DFT results

Formula; Space group; System; measured; Method; Mean atomic volume [Å^3/atom]
K2Y2S3O; #6; -; -; MACE-MPA-0 (machine-learned potential); 24.3
Co4HfTaGe4; #65; -; -; r2SCAN; 13.9
VPtTe4; #10; biaxially strained by -1% in the (001) plane; -; PBE+D3(BJ); 24.5
Ge2BiSc3Te8; #6; -; -; PET-OMAD-S (machine-learned potential); 30.9
rutile TiO2; -; external pressure of 4.5 GPa; TiO2 (P42/mnm) at ambient pressure: volume 10.41 Å³/atom (diffraction); PBE; 10.5
KInHf2O6; #123; external pressure of 5 GPa; -; PBEsol; 13.0
Cd2SbI; #187; external pressure of 0.5 GPa; -; r2SCAN; 30.2
Hf2CN; #59; biaxially strained by -2.4% in the (100) plane; -; PBE; 11.8
CdZnSeTe; #160; -; -; r2SCAN; 28.5
NaCrP2S7; #5; biaxially strained by +1.2% in the (001) plane; -; PET-OMat-S (machine-learned potential); 25.8
Pb2ZrSnO6; #107; -; -; PBEsol; 14.1
BiSbTe2; #156; -; -; PBE+D3(BJ); 32.9
chlorargyrite (AgCl); -; -; volume 21.33 Å³/atom (diffraction); PBEsol; 20.3
Te; Pm-3m; -; Te (P3121): volume 34.00 Å³/atom (diffraction); PBE+D3; 31.9
YAl2Si2; #164; -; volume 20.06 Å³/atom (diffraction); optB88-vdW; 20.2
In3PAsSb; #8; uniaxially strained by +3% along [100]; -; PBEsol; 29.4